Computed values

formula, symmetry, case, expt., theory, average volume per atom [Å³/atom]
Re2GaC, #194, under 2.5 GPa, -, r²SCAN, 12.4
C10H7N3, #2, -1.2% (010) biaxial strain, "unstrained C10H7N3 (P-1): volume = 10.36 Å³/atom (114 K, diffraction)", r2SCAN+D3(BJ), 10.0
Ba2GeF8, C2/m, -, -, PET-MAD-S 1.6 (machine-learned potential), 17.2
TaB, #62, -, TaB (Cmcm): volume = 11.21 Å³/atom (diffraction), PET-MAD-S 1.6 (machine-learned potential), 11.2
Zr3AlO, #63, +0.5% (001) biaxial strain, -, SevenNet-l3i5 (machine-learned potential), 18.0
LaPtAlGe, #63, -, -, GGA-PBEsol, 20.6
NbMo8, #139, -, -, OFR2, 15.7
Ru4CoIr7, C2, -1.2% uniaxial strain along [010], -, CHGNet 0.3.0 (machine-learned potential), 14.0
LiZrPd2, #194, -, -, PET-OMAD-S (machine-learned potential), 16.2
KB6, #221, -, -, LDA, 10.3
ZrWTi2Si4, #47, -, -, GGA-PBEsol, 15.0
CrRh2Pb, #139, -, -, MACE-MPA-0 (machine-learned potential), 16.4